First-principles data

Pd$_{2}$Si (palladium silicide) in P31m, neutral Si vacancy (VSi) (site 1 of 2), 27-atom cell, Si-rich by GGA-PBEsol (remark: doubtful) -> E$_{f}$ 2.88 eV
Ti3CuAl2 in P2/m, (001) surface, 6.8 Å film by LDA -> magnetization M 0.00 μB per atom
tetragonal BaSnF₄, atomically thin sheet, 1 layer by r²SCAN+D3(BJ) -> energy of cleavage 0.29 J/m2
InSb-I by GGA-PBE -> average volume per atom 36.5 Å³/atom [measured: volume = 33.98 Å³/atom (diffraction)]
TiPt3Si4 in Pm, As substituting for Si (site 1 of 4), 1 in 16 by r²SCAN+SOC -> electronic DOS in a window of about ±0.4 eV centered on the Fermi energy 0.457 states/eV per atom
D03-ordered Fe$_{3}$Al(110) slab, 4.0 Å film by r²SCAN -> work function φ 4.77 eV
SnPt$_{2}$S$_{2}$Te$_{2}$Se$_{2}$, 2D sheet by LAK -> mixing enthalpy ΔH$_{mix}$ with respect to SnPt$_{2}$S$_{2}$Se$_{4}$ and SnPt$_{2}$S$_{2}$Te$_{4}$ in the same 2D structure 3.469 meV/atom
chalcopyrite CuGaS$_{2}$ in I$\bar{4}$2d, neutral Cu interstitial ($\mathrm{Cu_{i}}$), 32-atom cell, from the pure elements by PET-OMat-S (machine-learned potential) -> E$_{f}$ 1.97 eV
CdTe, (110) film, about 14 Å thick, with S for the outermost Te by GGA-PBEsol -> mean nearest-neighbour distance 2.649 angstrom, thickness t measured between outermost atomic centres 10.99 angstrom, substituent–host nearest-neighbor distance in the film 2.502 angstrom
rhombohedral BaTiO$_{3}$ in R3m, Fe at the Ti position (FeTi), 1 in 7 by RPBE -> calculated width of the largest electronic gap close to E$_{F}$ 0.779 eV, calculated occupied-unoccupied gap 0.000 eV [measured: undoped BaTiO3 (tetragonal, P4mm): band gap = 3.3 eV]
PbCdTe2 in R-3m, neutral Pb interstitial, 28-atom cell, from the pure elements by PET-OMAD-S (machine-learned potential) -> E$_{f}$ 1.01 eV
ZrSiO4 in I41/amd, (110) surface, 4.7 Å film by r²SCAN -> surface energy γ 1.42 J/m2
B20 AlPt in P2$_{1}$3 by GGA-PBEsol (remark: doubtful) -> electronic DOS in a window of about ±0.2 eV centered on the Fermi energy 0.166 states/eV per atom
cubic BN by GGA-PBE -> longitudinal wave speed c$_{L}$ in a polycrystal 15.97 km/s, v$_{t}$ (polycrystal) 10.51 km/s, Debye temperature derived from elastic moduli 1889 K [measured: longitudinal speed of sound = 16420 m/s (zincblende, orientational average, from measured elastic moduli), transverse speed of sound = 11200 m/s (zinc blende, orientational average, inelastic X-ray scattering), Debye temperature = 1700 K (zincblende, derived from infrared spectrum, infrared spectroscopy)]
1T-HfS$_{2}$, 2D sheet, 3 layers by PBE0@PBE -> calculated energy gap 2.67 eV [measured: HfS2 (P-3m1): band gap = 1.96 eV (n-type)]
CsKAgBiI$_{5}$Br in Imm2 by PBEsol+D3 (remark: doubtful: it includes the strain energy of another functional's geometry) -> mixing energy relative to CsKAgBiBr$_{6}$ and CsKAgBiI$_{6}$ in the F$\bar{4}$3m structure 5.894 meV/atom